## Al<sub>2</sub>BaO<sub>6</sub>Zr (#155), at 12 GPa
PBE results
atomic volume: 10.5 Å³/atom

## B<sub>2</sub>NSb (#187)
mBJ results
theoretical band gap E<sub>g</sub>: 0.00 eV

## C<sub>2</sub>SiZr (#160), +4.5% biaxial strain in the (0001) plane
PBE results
strain energy per atom: 46.17 meV atom⁻¹
average in-plane stress (tensile positive): 11.32 GPa

## YAl3 (Fm-3m)
SevenNet-0 (machine-learned potential) results
formation enthalpy: -0.26 eV per atom
measured: YAl3 (P63/mmc): formation enthalpy -186 kJ/mol (give or take 0.019, at 298 K, by high-temperature Calvet calorimetry)

## AlSb (#205)
PBE+D4 results
atomic volume: 26.4 Å³/atom
measured: AlSb (F-43m): volume 28.86 Å³/atom (diffraction)

## Sb (P4/mmm)
PBE results
atomic volume: 30.0 Å³/atom
measured: Sb (R-3m): volume 30.14 Å³/atom (diffraction)

## InN<sub>3</sub>Y<sub>2</sub> (#15)
MACE-MPA-0+D3(BJ) (machine-learned potential) results
atomic volume: 13.8 Å³/atom

## L12 Pd<sub>3</sub>Sn (#221)
rev-vdW-DF2 results
remark: without LO-TO splitting
highest-frequency Γ mode without LO–TO splitting: 199 cm^-1

## LuTiSeO6 (P312), at 12 GPa
PBE results
atomic volume: 11.0 Å³/atom

## Al<sub>2</sub>As<sub>4</sub>BSc (#156)
PET-MAD-S 1.6 (machine-learned potential) results
atomic volume: 21.9 Å³/atom

## AlAs<sub>2</sub>Ga<sub>3</sub>N<sub>2</sub> (#35)
PBEsol results
volumetric mass density: 5.299 g/cm³
⟨d<sub>NN</sub>⟩: 2.101 Å
a-axis length: 7.117 Å
lattice parameter b: 7.185 Å
lattice constant c: 5.074 Å
average of the 4 shortest interatomic distances from the As site: 2.372 Å

## MgLu2O4 (I4/mmm), on the lattice of MgLa2O4
r2SCAN results
direction-averaged hole mass m<sub>h</sub> (harmonic mean): 1.246 m_0

## Ge<sub>3</sub>NiPt (#156)
SevenNet-0 (machine-learned potential) results
elastic tensor component C<sub>11</sub>: 123.1 GPa
elastic tensor component C<sub>12</sub>: 128.8 GPa
elastic tensor component C<sub>13</sub>: 103.3 GPa
elastic tensor component C<sub>33</sub>: 128.4 GPa
elastic tensor component C<sub>44</sub>: -6.18 GPa

## ordered In<sub>0.8</sub>Ga<sub>0.2</sub>P (#44), -3.6% uniaxial strain along [001], other dimensions held
r2SCAN results
direction-averaged hole mass m<sub>h</sub> (harmonic mean): 0.212 m_0
strain energy per atom: 10.86 meV atom⁻¹
longitudinal stress in uniaxial tension (+) or compression (−): -3.926 GPa

## LiPt<sub>7</sub> (#225)
GFN1-xTB (tight binding) results
atomic volume: 15.6 Å³/atom
measured: volume 14.41 Å³/atom (diffraction)

## Eu2MgO3 (Immm), -1.6% biaxial strain in the (010) plane
PBEsol results
atomic volume: 13.3 Å³/atom